Computed values

| crystal | space group | case | theory | remark | result | observed |
|---|---|---|---|---|---|---|
| Cd2Al2SiGeO8F2 | C2 | - | rev-vdW-DF2+U | - | theoretical lowest direct bandgap 2.679 eV | - |
| In1 O3 Sn1 | P-31m, no. 162 | - | r2SCAN meta-GGA | - | c13 57.91 GPa; c33 119.4 GPa; c44 17.65 GPa; ν_H 0.346; speed of sound (longitudinal, polycrystalline) 4.945 km s⁻¹; polycrystalline transverse sound velocity 2.397 km s⁻¹ | - |
| Ba2 Mg1 S3 | P-3m1, no. 164 | - | r2SCAN meta-GGA | - | formation enthalpy -2.05 eV/atom | - |
| Ca4 O5 Zn1 | I4, no. 79 | biaxially strained by +1% in the (001) plane | HSE06 hybrid DFT | - | theoretical lowest direct bandgap 4.706 eV; E_strain 1.824 meV/atom; average in-plane stress (tensile positive) 2.415 GPa | - |
| Be2 Cd3 Se4 Te1 | Imm2, no. 44 | - | r2SCAN meta-GGA | - | formation enthalpy -0.70 eV/atom | - |
| La2 Mn2 O5 | Pbam, no. 55 | shear strain of +4.5% between the [001] and [010] directions | SevenNet-0 (machine-learned potential) | - | E_strain 3.140 meV/atom; shearing stress 1.475 GPa | - |
| As4 Co1 Rh3 S4 | R3, no. 146 | - | HSE06 hybrid DFT | - | theoretical lowest direct bandgap 2.239 eV; direction-averaged hole mass m_h (harmonic mean) 0.365 mₑ | - |
| Mo2Au | I4/mmm | at 20 GPa | mBEEF | - | density of electronic states g(E) within roughly 0.2 eV on either side of the Fermi level 0.613 states/eV per atom; avg. Fermi velocity v_F 6.239 10⁵ m/s | - |
| 9R-ZnS | R3m, no. 160 | - | Stillinger-Weber (force field) | - | average volume per atom 19.7 Å^3/atom | ZnS (8-layer polytype, P63mc): volume 19.71 Å³/atom (diffraction) |
| Ga1 Ni2 Pd8 | C2/m, no. 12 | - | PET-OMat-S (machine-learned potential) | - | formation enthalpy -0.16 eV/atom | - |
| Hf2 Se6 Ta1 | R-3, no. 148 | - | vdW-DF | doubtful: it includes the strain energy of another functional's geometry | formation enthalpy -1.11 eV/atom | - |
| AlRuNi2C | P4/mmm | - | HSE06 hybrid DFT | - | c33 583.2 GPa; c44 96.76 GPa; ν_H 0.312; speed of sound (longitudinal, polycrystalline) 7.050 km s⁻¹; polycrystalline transverse sound velocity 3.688 km s⁻¹; Debye temperature from elastic constants 550.9 K | - |
| Au5 Ba1 Zn1 | I-4m2, no. 119 | - | r2SCAN meta-GGA | - | density of electronic states g(E) within roughly 0.2 eV on either side of the Fermi level 0.346 states/eV per atom | - |
| Ge1 Lu4 O14 Si3 | R-3m, no. 166 | - | MACE-MPA-0 (machine-learned potential) | - | c44 139.3 GPa; ν_H 0.271; speed of sound (longitudinal, polycrystalline) 6.796 km s⁻¹; polycrystalline transverse sound velocity 3.810 km s⁻¹; Debye temperature from elastic constants 582.5 K | - |
| O6 Sn1 V2 | P-31m, no. 162 | ferromagnetic (11-20) planes stacked antiferromagnetically | DFT (PBEsol) | - | average volume per atom 10.4 Å^3/atom | - |
| C1 O2 | Fm-3m, no. 225 | - | HSE06 hybrid DFT | doubtful: it includes the strain energy of another functional's geometry | formation enthalpy 2.88 eV/atom | - |
| Pb1 Te6 Zn5 | P3m1, no. 156 | - | HSE06@PBE | - | theoretical electronic band gap 1.17 eV | - |
| SnGa4O7 | Pc | - | DFT (PBEsol) | - | average volume per atom 14.0 Å^3/atom | - |
| Cr4 Mo1 | R-3m, no. 166 | - | DFT (PBEsol) | - | frequency of the lowest Γ-point optical mode (negative values denote imaginary frequencies) 244.4 cm⁻¹ | - |
| Ca2 O4 V1 | I4/mmm, no. 139 | - | TASK | - | density of electronic states g(E) within roughly 0.2 eV on either side of the Fermi level 0.235 states/eV per atom; spin polarization around the Fermi energy 99.95 %; maximum atom-resolved spin moment 1.067 μ_B | - |
| Al4 S1 Se1 Si2 | P1, no. 1 | - | PET-OMAD-S (machine-learned potential) | - | formation enthalpy -0.26 eV/atom | - |
| Mn1 Ti1 V2 | Fm-3m, no. 225 | - | RPA@r2SCAN | - | formation enthalpy -0.04 eV/atom | - |
| C10H10F6IN2P | C2/m, no. 12 | - | HSE06+D3 | - | theoretical lowest direct bandgap 4.736 eV | - |
| Fe7Ir | P4/mmm | - | DFT (PBEsol) | - | theoretical electronic band gap 0.00 eV | - |